Crystal & Symmetry & Functional & Remark & Spin moment at the Mn site [Bohr magnetons] & experimental value \\
\hline
manganese phosphorus trisulfide & C2/m & revPBE+D3 & D3 may have made this false & 4.09 & ordered moment = 4.43 μB (monoclinic layered, antiferromagnetic, for Mn, neutron powder diffraction) \\
L21 Cu$_2$MnAl & - & HSE06+D3 & - & 4.04 & ordered moment = 3.7 μB (for Mn, 77 K, neutron diffraction) \\